| formula | symmetry | case | theory | remark | result | experiment |
|---|---|---|---|---|---|---|
| alpha-lithium aluminum oxide (11-20) surface | #166 | thickness t = 8.5 Å | DFT-r2SCAN | doubtful: it includes the strain energy of another functional's geometry | surface formation energy 2.27 J/m2 | - |
| TaMoSe4 | Cm | sheet, 3 layers | r²SCAN+rVV10 | - | electronic DOS in a window of about ±0.2 eV centered on the Fermi energy 0.519 states/eV per atom | - |
| Al₅GaSb₆ (010) surface | #8 | thickness t = 19.8 Å | HSE06@PBE | - | VBM depth below vacuum 5.05 eV | - |
| K₂MgCrF₆ | #139 | - | DFT-PBE | - | net magnetic moment μ 0.40 μB/atom | - |
| Ga₂NP (11-20) surface | #156 | thickness t = 7.1 Å | RPBE | - | VBM depth below vacuum 5.29 eV | - |
| trigonal tellurium | #154 | Bi at a substitutional site, 1 of 27 replaced | PBE+D3(BJ) | - | lattice parameter a 4.307 Å; lattice parameter c 5.933 Å; average distance from the impurity site to the 2 nearest atoms 3.015 Å; relative change in volume per atom 0.189 % | - |
| InGa₂Al₃N₆ | #156 | Fe substitutional on Ga (site 1 of 2), 1 of 6 replaced | DFT-PBEsol | - | lattice parameter a 3.203 Å; lattice parameter c 15.61 Å; average distance from the impurity site to the 4 nearest atoms 1.960 Å; relative change in volume per atom 0.062 % | - |
| HfNbN₂ | #12 | - | DFT-PBEsol | - | electronic DOS in a window of about ±0.2 eV centered on the Fermi energy 0.335 states/eV per atom | - |
| hollandite KIr₄O₈ | #87 | neutral Ir vacancy, 26-atom simulation cell, with respect to the elemental phases | DFT-PBE | - | defect formation energy 0.95 eV | - |
| thallous oxide | #166 | two-dimensional structure, 1L nanosheet | SevenNet-l3i5+D3(BJ) (machine-learned potential) | - | energy of cleavage 0.40 J/m2 | - |
| PbSn₂O₃ | #59 | two-dimensional structure, 2 monolayers | rev-vdW-DF2 | - | VBM depth below vacuum 4.67 eV | - |
| Ru₄Ge₃C | #146 | neutral Ru vacancy (site 1 of 2), 32-atom simulation cell, with respect to the elemental phases | DFT (LDA) | doubtful: it includes the strain energy of another functional's geometry | defect formation energy 1.34 eV | - |
| ordered K₀.₅Na₀.₅Ta₀.₅Nb₀.₅O₃ | #216 | - | DFT-PBE | doubtful | hole effective mass (harmonic mean over directions) 1.587 m0 | - |
| iron (001) surface | #225 | thickness t = 8.5 Å | DFT-PBEsol | doubtful | surface formation energy 3.85 J/m2 | Fe (Im-3m): mean surface energy = 2.1 J/m² (generally measured just below the melting point) |
| CdZn₆O₇ | #12 | N substitutional on O (site 1 of 4), x_N = 7.14% | DFT-PBE | - | lattice parameter a 10.30 Å; b-axis length 3.087 Å; lattice parameter c 9.446 Å; average distance from the impurity site to the 6 nearest atoms 2.201 Å; relative change in volume per atom 0.091 % | - |
| Sb₂STe₂ | #160 | neutral Te vacancy (3-fold site), 35-atom simulation cell, with respect to the elemental phases | PBE+D3(BJ) | - | defect formation energy 1.57 eV | - |
| hexagonal zinc sulphide (11-20) surface | - | thickness t = 3.8 Å | PBE+D4 | - | electron affinity 3.08 eV | ZnS (cubic, F-43m): electron affinity = 3.9 eV (298 K) |
| ordered Ge₀.₁₂₅Si₀.₈₇₅ | #146 | Sb substitutional on Ge, 1 of 4 replaced | PET-OMat-S (machine-learned potential) | - | substitution energy 0.43 eV | - |
| Ga₃Al₃PSb₅ | #156 | neutral Al vacancy (site 1 of 3), 36-atom simulation cell, with respect to the elemental phases | DFT-r2SCAN | doubtful: it includes the strain energy of another functional's geometry | defect formation energy 3.38 eV | - |
| LaCo₂Ge (11-20) surface | #166 | thickness t = 4.0 Å | DFT (LDA) | - | surface formation energy 1.66 J/m2 | - |
| Mg₂ZnCd₃O₆ | #8 | - | DFT-PBEsol | - | atomic volume 13.9 Å³ per atom | - |
| baddeleyite-type TaNO | - | - | SevenNet-0 (machine-learned potential) | - | atomic volume 10.9 Å³ per atom | volume = 10.76 Å³/atom (diffraction) |
| ζ-diiron nitride (001) surface | - | thickness t = 7.1 Å | DFT-PBE | - | average nearest-neighbour interatomic distance 1.873 Å; vertical distance between the film's topmost and bottommost nuclei 5.758 Å; minimum nearest-neighbour distance 1.851 Å | - |
| LaY₂LuO₆ | #156 | Sn substitutional on Lu, 1 of 4 replaced | DFT (LDA) | doubtful: it includes the strain energy of another functional's geometry | substitution energy 6.65 eV | - |
| Ca₂PtZn (010) surface | #38 | thickness t = 8.4 Å | PET-OMat-S (machine-learned potential) | - | surface formation energy 0.62 J/m2 | - |
| ordered Zn₀.₆Cd₀.₄S₀.₈Se₀.₂ | #8 | - | DFT-r2SCAN | - | mass density 4.665 g/cm^3; average nearest-neighbour interatomic distance 2.388 Å; lattice parameter a 20.61 Å; b-axis length 3.964 Å; lattice parameter c 5.686 Å; β angle of the conventional unit cell 105.7 degrees | - |
| InGa₂As₃ (11-20) surface | #156 | thickness t = 6.2 Å | DFT-PBEsol | - | surface formation energy 0.64 J/m2 | - |
| Cu | Fm-3m | (001) surface, 3.6 Å film | EAM (force field) | - | surface formation energy 1.30 J/m2 | Cu (Fm-3m): mean surface energy = 1.725 J/m² |
| pyrite-type palladium diselenide (010) surface | - | thickness t = 6.3 Å | optB86b-vdW | - | electron work function 5.28 eV | PdSe2 (puckered pentagonal layered, Pbca): work function = 4.88 eV (film, 20 layers, Kelvin probe force microscopy) |
| tetragonal BaO2 | I4/mmm | K substituting for Ba, 1 in 8 | DFT-r2SCAN | - | lattice parameter a 3.820 Å; lattice parameter c 6.819 Å; average distance from the impurity site to the 10 nearest atoms 2.815 Å; relative change in volume per atom 0.019 % | - |
| L12 MnNi₃ (111) surface | #221 | thickness t = 4.1 Å | DFT-PBE | - | surface formation energy 1.95 J/m2 | - |
| NaCl-type tin(II) telluride (110) surface | - | thickness t = 11.3 Å | DFT-HSE06 | doubtful: the step to a band edge, which was taken from another method's bands, may not hold here | computed VBM–CBM gap 0.00 eV | bulk SnTe (Fm-3m): band gap = 0.2 eV |